Simulation summary

## MnCoPd2 (space group C2/m)
PBEsol results
net magnetization: 1.52 μB/atom

## Ni2AuCuIn8 (space group P422), +2.25% shear strain between [001] and [110]
HSEsol results
calculated Eg: 0.00 eV

## tetragonal CoRuNi4Zn2C2 (space group I4/mmm, #139)
r2SCAN results
single-crystal elastic constant C33: 485.2 GPa
single-crystal elastic constant C44: 86.94 GPa
Poisson's ratio (Hill): 0.313
polycrystalline longitudinal sound velocity: 6.476 km s⁻¹
transverse elastic wave velocity in the polycrystal: 3.377 km s⁻¹
θD from the mean sound velocity: 509.9 K

## orthorhombic SrB2O4 (strontium metaborate) (space group Cccm, #66)
MACE-MPA-0 (machine-learned potential) results
heat of formation: -2.78 eV atom⁻¹

## orthorhombic Ru8GaGe2 (space group Immm, #71)
r2SCAN results
ρ: 11.06 g/cm^3
average nearest-neighbor distance: 2.463 Å
cell parameter a: 4.096 Å
cell length b: 6.808 Å
c-axis lattice parameter: 11.03 Å
average distance from the Ru site to the atoms in its nearest-neighbour shell: 2.729 Å

## monoclinic W5Mo7 (space group P2/m, #10), +1% biaxial strain in the (001) plane
EAM (force field) results
volume per atom: 16.0 A^3/atom

## La6UO12 (space group R-3)
LDA+SOC results
calculated smallest valence-to-conduction band gap at the same k-point: 1.950 eV

## Mn4N (space group Pm-3m)
WC results
remark: doubtful
calculated Eg: 0.00 eV

## orthorhombic Mn5Zn (space group Cmmm, #65)
PBEsol results
net magnetization: 0.48 μB/atom

## trigonal CuAu2In2 (space group P-3m1, #164)
HSE06 results
calculated Eg: 0.00 eV

## rhombohedral MnGe3Te4 (space group R-3m, #166)
MACE-MPA-0 (machine-learned potential) results
remark: without LO-TO splitting
ω_max(Γ): 161 cm⁻¹

## MoSn3S7Te (space group P3m1)
HSE06 results
average DOS within approximately ±0.4 eV of the Fermi level: 0.242 states/eV per atom

## orthorhombic BaIr2Sn5 (space group Immm, #71)
PBEsol results
heat of formation: -0.36 eV atom⁻¹

## monoclinic ordered Sn0.5Ge0.5Pb2 (space group Cm, #8)
r2SCAN results
shortest Sn–X distance (X in the first shell): 2.656 Å
first-shell Sn bond distance (max.): 2.929 Å

## tetragonal NaBeSb (space group P4/nmm, #129)
r2SCAN results
direction-averaged hole mass mh (harmonic mean): 0.248 m_0

## tetragonal AuAlS2 (space group I-42d, #122)
HSE06 results
calculated Eg: 1.93 eV

## orthorhombic W2Si3C5 (space group Imm2, #44)
r2SCAN results
average DOS within approximately ±0.2 eV of the Fermi level: 0.366 states/eV per atom

## Ag4AlGa3S8 (space group C2)
HSE06 results
volume per atom: 21.6 A^3/atom

## tetragonal CrNi2AuN (space group P4/mmm, #123)
r2SCAN results
remark: not the ground state
average DOS within approximately ±0.2 eV of the Fermi level: 0.625 states/eV per atom
spin polarization near EF: 8.45 %
highest spin magnetic moment among all atomic sites: 3.021 μB

## MnZn3Te4 (space group R3m), spins up-up-down
TPSSh results
remark: doubtful: the k-mesh, or the interpolation on it, may be too coarse
relative total energy (ferromagnetic start = 0): -10.89 meV per Mn atom

## W5Mn (space group Cmmm)
SevenNet-l3i5 (machine-learned potential) results
lowest q = 0 optical phonon frequency ν_opt (minus sign if imaginary): 70.90 cm⁻¹

## tetragonal Pb2SnZnTe4 (space group P4/mmm, #123), at 8 GPa
HSE06 results
average DOS within approximately ±0.2 eV of the Fermi level: 0.117 states/eV per atom

## Ge3Sn2SeTe4 (space group Imm2)
r2SCAN results
ρ: 5.971 g/cm^3
average nearest-neighbor distance: 2.832 Å
cell parameter a: 4.215 Å
cell length b: 6.124 Å
c-axis lattice parameter: 22.51 Å
avg. NN distance at the Ge site (6 neighbors): 3.070 Å

## tetragonal NiAg8 (space group I4/mmm, #139)
SCAN results
remark: doubtful: it includes the strain energy of another functional's geometry
heat of formation: 0.10 eV atom⁻¹

## beta-lead dioxide, +1% biaxial strain in the (110) plane, other dimensions held
LDA results
total energy per atom referenced to zero strain: 3.066 meV atom⁻¹
average in-plane normal stress (+ tensile, − compressive): 3.939 GPa

## orthorhombic AlB2N2Sb (space group Imm2, #44)
RPA@r2SCAN results
remark: doubtful: it includes the strain energy of another functional's geometry
heat of formation: -0.36 eV atom⁻¹

## trigonal MgCdZn4Se6 (space group P3m1, #156)
PET-OMat-S+D3(BJ) (machine-learned potential) results
volume per atom: 24.2 A^3/atom

## orthorhombic tungsten diphosphide, +4.5% shear strain between [001] and [100]
HSE06 results
calculated Eg: 0.00 eV
measured: unstrained WP2 (Cmc21): band gap = 0 eV (a metal, no gap)

## monoclinic MnRuIr4 (space group P2/m, #10)
PBEsol+DMFT results
largest paramagnetic-state d-shell local moment at long times: 1.863 μB
largest instantaneous d-electron local moment: 2.679 μB
quasiparticle mass enhancement: 2.225

## LaNiCoSn2 (space group P4/nmm)
r2SCAN results
net magnetization: 0.20 μB/atom

## tetragonal NbRuCu (space group I4mm, #107)
r2SCAN+rVV10 results
volume per atom: 14.6 A^3/atom

## TiRhP (space group Pnma)
PET-OMat-S (machine-learned potential) results
remark: without LO-TO splitting
ω_max(Γ): 407 cm⁻¹